First-principles data

Task: estimate the rev-vdW-DF2 result for SnS (P21/m).
Answer: bulk modulus K 36 GPa
When SnS (Pnma) is measured, the bulk modulus is 36.6 GPa (synchrotron powder XRD under pressure).

Q: What does PBEsol give for orthorhombic Al$_{3}$As$_{2}$Sb (Immm)?
A: The bulk modulus K is 79 GPa.

Q: What does PBEsol give for orthorhombic Hf$_{2}$CrMoN$_{2}$ (Amm2)?
A: The bulk modulus K is 224 GPa.

Q: What does PBEsol give for rhombohedral Ta$_{2}$V$_{3}$Rh (R$\bar{3}$m)?
A: The bulk modulus K is 233 GPa.

Q: What does PET-OMat-S (machine-learned potential) give for tetragonal MnFe$_{5}$Ni$_{2}$ (P4$_{2}$/mmc)?
A: The bulk modulus K is 139 GPa.

Task: estimate the r²SCAN result for cubic Ag$_{3}$TlTiS$_{4}$ (P$\bar{4}$3m).
Answer: bulk modulus K 38 GPa

Task: estimate the WC result for cubic HfVF$_{6}$ (Fm$\bar{3}$m).
Answer: bulk modulus K 84 GPa

Task: estimate the HSE06 result for cubic CaB$_{6}$ (calcium hexaboride) (Pm$\bar{3}$m).
Answer: bulk modulus K 156 GPa
As measured, CaB6 (Pm-3m) has a bulk modulus of 170 GPa (powder, synchrotron XRD in a diamond anvil cell at room temperature).